Simulation summary

When Al<sub>2</sub>InSc<sub>2</sub>N<sub>5</sub> (space group Immm, #71) is calculated with r²SCAN, the calculated smallest valence-to-conduction band gap at the same k-point is 2.029 eV.
When ZrPbO<sub>3</sub> (space group Amm2, #38) (sheared by +1.12% between the [001] and [010] axes) is calculated with HSE06@PBE, the calculated smallest valence-to-conduction band gap at the same k-point is 3.957 eV.
We ran GW (G₀W₀@PBE) on Na<sub>2</sub>H<sub>2</sub>SbCl (space group Pm, #6) and found that its calculated smallest valence-to-conduction band gap at the same k-point is 1.820 eV.
When GaInCu<sub>2</sub>O<sub>4</sub> (space group P-3m1, #164) is calculated with HSE, the calculated smallest valence-to-conduction band gap at the same k-point is 3.011 eV.
When LiCH3O3 (space group Pna21) (-0.5% biaxial strain in the (001) plane) is calculated with PBE+D3(BJ), the calculated smallest valence-to-conduction band gap at the same k-point is 5.256 eV.
We ran HSE06@PBE on Al<sub>2</sub>GaP<sub>3</sub> (space group Imm2, #44) (same cell size and shape as GaAl<sub>2</sub>As<sub>3</sub>) and found that its calculated smallest valence-to-conduction band gap at the same k-point is 2.293 eV.
We ran non-SCC DFTB+LJ (tight binding) on a two-dimensional crystal of MoS<sub>2</sub> (+2.4% equibiaxial in-plane strain) and found that its calculated smallest valence-to-conduction band gap at the same k-point is 1.350 eV.
When SnZrBa<sub>2</sub>O<sub>6</sub> (space group P4/mmm, #123) is calculated with HSE06@PBE, the calculated smallest valence-to-conduction band gap at the same k-point is 4.276 eV. Experiment gives BaZr0.5Sn0.5O3 (alloy, Pm-3m) a band gap of 4.2 eV (UV-vis diffuse reflectance at room temperature).